Calculated properties

| crystal | symmetry | method | remark | result | experiment |
|---|---|---|---|---|---|
| Tl6PoO6 | R-3 | r2SCAN | - | nearest neighbours (Po–O) 2.07 Å; nearest neighbours (Tl–O) 2.48 Å | - |
| TiSnF6 | C2/m | r2SCAN | - | mean Bader basin volume (Ti) 6.5 Å³; mean Bader basin volume (Sn) 20.5 Å³; mean Bader basin volume (F) 16.7 Å³ | - |
| CdCrPa2O8 | I-4 | HSE06 | - | calculated least direct gap 3.48 eV; calculated band gap with spin-orbit coupling 3.31 eV | - |
| Sc3Hf5 | Pmm2 | r2SCAN | - | formation energy 0.01 eV per atom | - |
| KLiV2O6 | C2/c | r2SCAN shifted to the HSE06 gap | - | refractive index at 589 nm (at 17° from c) 1.85; refractive index at 589 nm (along b) 1.92; refractive index at 589 nm (at 38° from a) 1.97 | - |
| Y2Cu2Ga | Immm | r2SCAN | - | colour CIELAB (L*) 82; colour CIELAB (a*) -3; colour CIELAB (b*) 16; colour CIELAB (C*) 16 | - |
| Sr3CaAu6Sn4 | R-3m | r2SCAN | - | wavelength (dip in reflectance) 500 nm; reflectance (dip in reflectance) 54 % | - |
| La2MgAg3 | P-3m1 | r2SCAN | - | interband ε2 (0.5 eV) 85; interband ε2 (0.75 eV) 51; interband ε2 (1 eV) 28; interband ε2 (1.25 eV) 23; interband ε2 (1.5 eV) 19; interband ε2 (2 eV) 13 | - |
| TlCeCdTe3 | Cmcm | r2SCAN+rVV10 | - | electrons per atom (filled shells, Tl 6s) 2.0; band centre from the valence band top (filled shells, Tl 6s) -5.23 eV; electrons per atom (filled shells, Tl 6p) 1.0; electrons per atom (filled shells, Ce 5d) 1.9; electrons per atom (filled shells, Ce 4f) 1.3; band centre from the valence band top (filled shells, Ce 4f) -0.13 eV | - |
| Ni7SnSb2 | I4/mmm | r2SCAN | - | electrons per atom (filled shells, Sb 5s) 1.6; band centre from the Fermi level (filled shells, Sb 5s) -10.52 eV; electrons per atom (filled shells, Sb 5p) 3.7; band centre from the Fermi level (filled shells, Sb 5p) -4.33 eV | - |
| Rb5GeP3 | Pnma | r2SCAN+rVV10 | - | volume 32.3 Å³ per atom | volume 33.04 Å³/atom (diffraction) |
| Fe4PtAl5 | P4/mmm | r2SCAN | - | calculated band gap 0.00 eV | - |
| KCaLaCl6 | P-31c | r2SCAN+rVV10 shifted to the HSE06 gap | - | refractive index at long wavelengths 1.62; electronic permittivity 2.62; refractive index at 589 nm 1.64; birefringence at long wavelengths 0.026; birefringence at 589 nm 0.028; Abbe number 48 | - |
| Sc6SnSi2Se3 | C2/m | r2SCAN | - | states at the Fermi level 0.23 per eV per atom | - |
| K3ScSb2Se6 | C2/m | r2SCAN+rVV10 | - | quadrupole coupling size (Sb) 11.0 MHz; highest NQR line (Sb) 3.31 MHz | - |
| Pb3FeF9·H2O | P-1 | r2SCAN+U | - | electrons per atom (filled shells, Pb 6s) 1.9; band centre from the valence band top (filled shells, Pb 6s) -4.46 eV; electrons per atom (filled shells, Pb 6p) 0.7; band centre from the valence band top (filled shells, Pb 6p) -3.44 eV; electrons per atom (filled shells, Fe 3d) 5.5; band centre from the valence band top (filled shells, Fe 3d) -5.80 eV | - |
| CaAlGe | P-6m2 | r2SCAN | - | mean Bader charge (Ca) 1.36 e; mean Bader charge (Al) 1.04 e; mean Bader charge (Ge) -2.39 e | - |
| Tl4AcNp3O12 | C2/m | r2SCAN+U | - | mean Bader charge (Tl) 0.76 e; mean Bader charge (Ac) 2.33 e; mean Bader charge (Np) 2.80 e; mean Bader charge (O) -1.15 e | - |
| Sr2GeTeSe5 | Cmc21 | r2SCAN+rVV10 | - | mean Bader charge (Sr) 1.54 e; mean Bader charge (Ge) 0.79 e; mean Bader charge (Te) 0.57 e; mean Bader charge (Se) -0.89 e | - |
| FeNi3Pt4 | I4/mmm | r2SCAN | - | plasma frequency 5.92 eV; rms Fermi velocity 4.52 ×10⁵ m/s; resistivity times mean free path 8.50 ×10⁻¹⁶ Ω m²; lowest plasma frequency 5.27 eV; highest plasma frequency 6.22 eV; resistivity times mean free path along best axis 7.54 ×10⁻¹⁶ Ω m² | - |
| CaZrZn | I4/mmm | r2SCAN | elastically unstable | elastic constant (C11) 76.3 GPa; elastic constant (C12) 20.9 GPa; elastic constant (C13) 26.0 GPa; elastic constant (C33) 86.2 GPa; elastic constant (C44) -29.9 GPa; elastic constant (C66) 27.6 GPa | - |
| LaPd2ZnAl | I-4m2 | r2SCAN | - | permittivity at 633 nm (ε1) -9.8; permittivity at 633 nm (ε2) 10 | - |
| RbSb2Se4 | P-1 | r2SCAN+rVV10 | - | mean Bader charge (Rb) 0.82 e; mean Bader charge (Sb) 0.96 e; mean Bader charge (Se) -0.68 e | - |
| AsTeBr | P3m1 | r2SCAN | - | r2SCAN gap without the coupling 1.14 eV | - |
| NiPd4Al | Cmmm | r2SCAN | - | resistivity times mean free path along worst axis 25.7 ×10⁻¹⁶ Ω m² | - |
| Ca2Pt4AlSi3 | P-4m2 | r2SCAN | - | interband ε2 (3 eV) 8.2; interband ε2 (5 eV) 6.1 | - |
| SrIr6In6 | Immm | r2SCAN | - | mean Bader charge (Sr) 1.35 e; mean Bader charge (Ir) -0.84 e; mean Bader charge (In) 0.61 e | - |
| Pd5Au4In | P4/mmm | r2SCAN | - | states at Fermi level with spin-orbit coupling 0.30 per eV per atom | - |
| Ti3TaZn2 | Pmmm | r2SCAN | - | quadrupole coupling size (Zn) 8.18 MHz; highest NQR line (Zn) 2.34 MHz | - |
| Fe2PaTiO6 | P1 | HSE06 | - | calculated band gap 2.14 eV | - |
| LaNi4In6 | I-42m | r2SCAN | - | reflectance (450 nm) 55 %; reflectance (550 nm) 59 %; reflectance (633 nm) 59 %; reflectance (650 nm) 58 % | - |
| CsDyS2 | P63/mmc | r2SCAN+rVV10 | - | mean electron effective mass 0.49 electron masses | - |